MACE-MPA-0 (machine-learned potential) predicts that the (100) facet of tetragonal Zr3MgN4 (space group I4/mmm, #139) (4.5 Å thick) has an E_surf of 1.23 J m-2.
HSE06+D3(BJ) predicts that monoclinic HgMg2O3 (space group C2/m, #12) has a theoretical Eg of 1.17 eV.
GGA-PBEsol predicts that a (100)-cut slab of GaAg2Y8 (slab thickness of about 8 Å, surface indexed in the ordered cell) has a work function φ of 3.30 eV.
When Mn3Sr2As2O2 (I4/mmm) is measured, the ordered moment is 3.5 μB (for Mn, 4 K, neutron powder diffraction). HSE gives monoclinic Mn3Sr2As2O2 (space group C2/m, #12) a density of states within about 0.4 eV of the Fermi energy of 0.120 states/eV per atom, a spin polarisation in the vicinity of the Fermi level of -25.12 % and a largest local spin magnetic moment μ_spin of 4.532 Bohr magnetons.
r²SCAN predicts that Bi substituting for Sn (site 1 of 2) in SnGe4 (space group Cm) (1 in 6) has a substitution energy of 1.05 eV.
r2SCAN+SOC predicts that the (001) facet of orthorhombic PtRu6Ta5 (space group Immm, #71) (6.3 Å thick) has a work function φ of 4.82 eV.
optB88-vdW predicts that Ba on the K site (BaK) (site 2 of 2) in rhombohedral HgPbK2Cl6 (space group R3, #146) (sublattice concentration 1/6) (remark: doubtful: it includes the strain energy of another functional's geometry) has a substitution energy of -2.12 eV.
GGA-PBEsol predicts that a neutral Se vacancy (next to 3 Cu and 1 In) in Cu2InSe2S (space group Cc) (36-atom cell) has a density of states within about 0.4 eV of the Fermi energy of 0.400 states/eV per atom.
GGA-PBEsol predicts that Cl substituting for S in Cs2PdS2 (space group Immm) (1 in 14) has a substitution energy of 0.02 eV.
LDA+U gives the (10-10) surface of SrNiO3 (space group P63mc) (13.9 Å film) (remark: doubtful: it includes the strain energy of another functional's geometry) an E_surf of 0.91 J m-2.
BEEF-vdW gives a two-dimensional crystal of rhombohedral LuH2Br (space group R-3m, #166) (2-layer slab) an ionization potential (IP) of 5.34 eV.
r²SCAN gives Ti substituting for Sc (8-fold site) in Sc3NiC4 (space group Immm) (1 in 12) a density of states within about 0.4 eV of the Fermi energy of 0.294 states/eV per atom.